First-principles data

Formula	Symmetry	experimental value	Functional	Remark	Result
hexagonal GdAgGe	P-62m	a = 7.154, c = 4.237 Å (single crystal, single-crystal X-ray diffraction)	PBE0	-	length of lattice vector a 7.208 Å; lattice parameter c 4.254 Å
rhombohedral LiBaB₉O₁₅	R-3c	a = 10.964, c = 17.033 Å (293 K, diffraction)	optB86b-vdW	-	length of lattice vector a 11.003 Å; lattice parameter c 17.139 Å
B2 YIr	Pm-3m	a = 3.4 Å	LAK	-	length of lattice vector a 3.475 Å
alpha-PdSn₂	-	a = 6.49, c = 24.39 Å (low-temperature, tI48)	r2SCANh	-	length of lattice vector a 6.543 Å; lattice parameter c 24.220 Å
Cs₂AgSbCl₆ double perovskite	Fm-3m	a = 10.701 Å (powder X-ray diffraction)	BEEF-vdW	-	length of lattice vector a 10.991 Å
In4Se3	Pnnm	a = 15.297, b = 12.308, c = 4.081 Å (orthorhombic layered, X-ray diffraction, on the paper's own axes)	HSE06+D3	-	length of lattice vector a 12.188 Å; unit-cell parameter b 14.928 Å; lattice parameter c 4.072 Å
orthorhombic CaH₂	-	a = 5.925, b = 3.581, c = 6.776 Å (diffraction, on the paper's own axes)	vdW-DF3-opt2	-	length of lattice vector a 5.832 Å; unit-cell parameter b 3.529 Å; lattice parameter c 6.717 Å
monoclinic ThC₂	-	a = 6.691, b = 4.231, c = 6.744 Å (monoclinic C2/c, powder, on the paper's own axes)	HSE06	-	length of lattice vector a 6.756 Å; unit-cell parameter b 4.182 Å; lattice parameter c 6.730 Å; β 102.76 °
PbF2	Fm-3m	a = 5.939 Å (powder XRD)	r2SCAN+D4	-	length of lattice vector a 5.946 Å
B32 LiIn	-	a = 6.8 Å (B32)	r2SCAN	-	length of lattice vector a 6.827 Å
cubic Na₂O	Fm-3m	a = 5.56 Å (fcc, 298 K)	revPBE	-	length of lattice vector a 5.677 Å
orthorhombic Th₂Se₅	Pbcn	a = 7.922, b = 10.716, c = 7.938 Å (diffraction, on the paper's own axes)	rVV10	-	length of lattice vector a 8.129 Å; unit-cell parameter b 10.863 Å; lattice parameter c 8.131 Å
LaRu4P12	Im-3	a = 8.061 Å (filled skutterudite, 300 K, synchrotron diffraction)	r2SCAN	-	length of lattice vector a 8.081 Å
W5Si3-type V₅Si₃	-	a = 9.41, c = 4.747 Å (W5Si3 type)	revPBE+D3	-	length of lattice vector a 9.211 Å; lattice parameter c 4.616 Å
C16 Zr2Ni	I4/mcm	a = 6.509, c = 5.259 Å (303 K, powder XRD)	rVV10	-	length of lattice vector a 6.536 Å; lattice parameter c 5.273 Å
cubic Li₂Pd₃B	P4₃32	a = 6.753 Å (filled β-Mn type)	vdW-DF3-opt2	-	length of lattice vector a 6.772 Å
orthorhombic BaAg₂SnS₄	I222	a = 6.885, b = 7.122, c = 8.136 Å (single crystal, single-crystal X-ray diffraction, on the paper's own axes)	r2SCAN+rVV10	-	length of lattice vector a 6.854 Å; unit-cell parameter b 7.139 Å; lattice parameter c 8.085 Å
orthorhombic Cs₂ZnSn₃Se₈	P2₁2₁2₁	a = 7.815, b = 12.653, c = 18.375 Å (293 K, diffraction, on the paper's own axes)	r2SCAN+D3	-	length of lattice vector a 7.847 Å; unit-cell parameter b 12.642 Å; lattice parameter c 18.451 Å
AlB2-type LuB₂	-	a = 3.246, c = 3.704 Å (hexagonal)	BLYP	-	length of lattice vector a 3.255 Å; lattice parameter c 3.760 Å
Cr2GaC	P63/mmc	a = 2.88, c = 12.61 Å	revTPSS	-	length of lattice vector a 2.843 Å; lattice parameter c 12.470 Å
rock salt EuS	-	a = 5.968 Å	r2SCAN+rVV10	-	length of lattice vector a 5.835 Å
rhombohedral AsI₃	R-3	a = 7.193, c = 21.372 Å	optB88-vdW	it relaxed far from the starting structure	length of lattice vector a 7.179 Å; lattice parameter c 20.275 Å
9R-BaRuO₃	R-3m	a = 5.737, c = 21.593 Å (9-layer polytype, single crystal, 90 K, single-crystal X-ray diffraction)	HSEsol	-	length of lattice vector a 5.687 Å; lattice parameter c 21.311 Å
B-type Sm₂O₃	-	a = 14.16, b = 3.621, c = 8.84 Å (powder X-ray diffraction, on the paper's own axes)	PBE0	-	length of lattice vector a 14.257 Å; unit-cell parameter b 3.605 Å; lattice parameter c 8.850 Å; β 100.10 °
hexagonal SrIn₂As₂	P6₃/mmc	a = 4.215, c = 18.067 Å (hexagonal)	r2SCAN	-	length of lattice vector a 4.251 Å; lattice parameter c 18.219 Å
cubic CeRu₄P₁₂	Im-3	a = 8.038 Å (filled skutterudite)	r2SCAN+D3	-	length of lattice vector a 8.026 Å
fcc Cu	-	a = 3.61 Å (cubic)	HSEsol	-	length of lattice vector a 3.581 Å
chalcopyrite AgGaS₂	-	a = 5.755 Å	r2SCAN0	-	length of lattice vector a 5.761 Å; lattice parameter c 10.336 Å
monoclinic K₂AgIn₃Se₆	C2/c	-	LAK	-	length of lattice vector a 11.948 Å; unit-cell parameter b 11.926 Å; lattice parameter c 21.513 Å; β 98.10 °
KNbO3	Pm-3m	a = 4.02 Å (E2_1 (perovskite type), listed as cubic, diffraction)	rVV10	-	length of lattice vector a 4.037 Å
half-Heusler MnPtSn	F-43m	a = 6.25 Å (cubic half-Heusler, 300 K, powder XRD)	PBEsol	-	length of lattice vector a 6.119 Å
tetragonal BaCuSeF	P4/nmm	a = 4.239, c = 9.122 Å	optB88-vdW	-	length of lattice vector a 4.250 Å; lattice parameter c 9.109 Å